Computed values

## InAl5P6 [C222]
PET-OMAD-S (machine-learned potential) results
remark: without LO-TO splitting
highest-frequency Γ mode without LO–TO splitting: 436 cm^-1

## TaNi2Al [Fm-3m], +1% biaxial strain in the (001) plane
AM05 results
remark: without LO-TO splitting
highest-frequency Γ mode without LO–TO splitting: 316 cm^-1

## orthorhombic Ba₂Pt₃Ga [Pmm2]
r²SCAN results
remark: without LO-TO splitting
highest-frequency Γ mode without LO–TO splitting: 217 cm^-1

## trigonal Sb₅AlN₃P₃ [P3m1]
HSE06 results
remark: without LO-TO splitting
highest-frequency Γ mode without LO–TO splitting: 670 cm^-1

## rhombohedral TaSe₂H [R3m]
PET-OMAD-S+D3(BJ) (machine-learned potential) results
remark: without LO-TO splitting
highest-frequency Γ mode without LO–TO splitting: 1347 cm^-1

## tetragonal TaRh₂Ni [P4/mmm]
HSE06 results
remark: without LO-TO splitting
highest-frequency Γ mode without LO–TO splitting: 244 cm^-1

## gahnite (zinc aluminate), uniaxial [110] strain of -0.75%
GGA-PBEsol results
remark: without LO-TO splitting
highest-frequency Γ mode without LO–TO splitting: 755 cm^-1
expt.: unstrained ZnAl2O4 (Fd-3m): highest zone-centre phonon = 758 cm⁻¹ (single crystal, Raman)

## tetragonal Ca₂MgNBi [P4/mmm]
WC results
remark: without LO-TO splitting
highest-frequency Γ mode without LO–TO splitting: 410 cm^-1

## trigonal BaRh₂O₆ [P3̄1m], constrained to the CaRh₂O₆ lattice
MACE-MPA-0 (machine-learned potential) results
remark: without LO-TO splitting
highest-frequency Γ mode without LO–TO splitting: 664 cm^-1

## orthorhombic Pb₂HfTiO₆ [Imm2], at a pressure of 12 GPa
HISS+SOC results
remark: without LO-TO splitting
highest-frequency Γ mode without LO–TO splitting: 915 cm^-1

## Rh3PtGa2 [P2/m], +1% biaxial strain in the (001) plane
GGA-PBEsol results
remark: without LO-TO splitting
highest-frequency Γ mode without LO–TO splitting: 247 cm^-1

## AlWN3 [Ama2]
GGA-PBEsol results
remark: without LO-TO splitting
highest-frequency Γ mode without LO–TO splitting: 1152 cm^-1